{"formula": "H6K2NiPd", "sg": "P-3m1, no. 164", "xc": "OFR2", "formation energy [eV/atom]": -0.2}
{"formula": "TaTe2", "sg": "Pa-3", "xc": "r²SCAN+D3(BJ)", "formation energy [eV/atom]": 0.0}
{"formula": "C6H8O5", "sg": "P2/c, no. 13", "case": "3 GPa", "experimental value": "C6H8O5 (P2/c) at ambient pressure: volume = 8.54 Å³/atom (203 K, diffraction)", "xc": "MACE-MPA-0+D3(BJ) (machine-learned potential)", "volume [Å³/atom]": 8}
{"formula": "V (vanadium)", "sg": "Fm-3m, no. 225", "experimental value": "V (Im-3m): volume = 13.89 Å³/atom (diffraction)", "xc": "r2SCAN", "volume [Å³/atom]": 14}
{"formula": "ZrPdAuIn", "sg": "F-43m", "case": "-2% biaxial strain in the (111) plane", "xc": "r2SCAN", "volume [Å³/atom]": 18}
{"formula": "Pt6Ta7", "sg": "R-3m, no. 166", "xc": "MACE-MPA-0 (machine-learned potential)", "elastic constant C44 [GPa]": 53.01, "Poisson's ratio (Hill average)": 0.345, "longitudinal speed of sound in a polycrystal [km/s]": 4.287, "transverse speed of sound in a polycrystal [km/s]": 2.088, "elastic Debye temperature [K]": 272.7}
{"formula": "Mo4Ta3", "sg": "I4/mmm, no. 139", "xc": "r2SCAN", "density of states within about 0.2 eV of the Fermi level [states/eV per atom]": 0.533}
{"formula": "Hg2Pb3S2Te3", "sg": "Cm, no. 8", "xc": "PBEsol", "remark": "doubtful: a label or description may not fit the structure that was computed", "mean distance from the Hg site to its first shell of neighbours [Å]": 2.920}
{"formula": "HfS10Ti3V", "sg": "P3m1, no. 156", "xc": "r²SCAN+D3(BJ)", "formation energy [eV/atom]": -1.5}
{"formula": "Rb2S4Sn2Sr", "sg": "C2/m, no. 12", "case": "under biaxial strain of +2% in the (001) plane, other dimensions fixed", "xc": "PBEsol", "calculated band gap [eV]": 0.9}
{"formula": "AgCu2F8Sc", "sg": "I-4, no. 82", "case": "+1.2% (001) biaxial strain", "xc": "HSE06", "strain normal to the (001) plane [%]": -1.837}
{"formula": "NiSi", "sg": "Pmmn", "case": "+3.38% shear strain between [001] and [010]", "experimental value": "unstrained NiSi (Pnma): band gap = 0 eV (a metal, no gap)", "xc": "HSE06", "calculated band gap [eV]": 0.0}